DFT results

Calculations on cubic Ti$_6$PtZn in #200 with PBEsol+DMFT at 600 K with a fixed double counting, paramagnetic yield a DMFT-calculated electronic gap of the paramagnet of 0.0 eV, an effective mass enhancement from dynamical mean-field theory of 1.24, a DMFT Sommerfeld coefficient C$_{el}$/T per formula unit of 33.2 mJ/(mol K²), a max. local √⟨m_z²⟩ (DMFT) of 1.67 μ_B and a maximum persistent local magnetic moment along one axis in the paramagnetic state (DMFT) of 0.25 μ_B. Calculations on monoclinic TiSe$_3$ in #11 with optB86b-vdW yield a magnetization M of 0.00 μ_B/atom. With r2SCAN, we obtain for LaCuGa3 in I4mm a theoretical energy band gap of 0.00 eV. In experiments on it, the band gap is 0 eV (a metal, no gap). With r2SCAN, we obtain for Ti8GeSi7 in P-1 a magnetization M of 0.00 μ_B/atom. With r2SCAN+rVV10, we obtain for tetragonal Li$_2$SrSnSe$_4$ in #121 a mean atomic volume of 25.2 Å3/atom. Calculations on monoclinic As$_2$TeSe$_2$ in #12 with r2SCAN yield a modulus of elasticity in shear of 12 GPa and an elastic modulus of 30 GPa. Calculations on triclinic CuC$_4$H$_4$O$_4$·H$_2$O in #2 with r2SCAN+rVV10 yield a magnetization M of 0.00 μ_B/atom. Calculations on YMn2O5 in Pbam with HSE06 yield a mean atomic volume of 10.8 Å3/atom.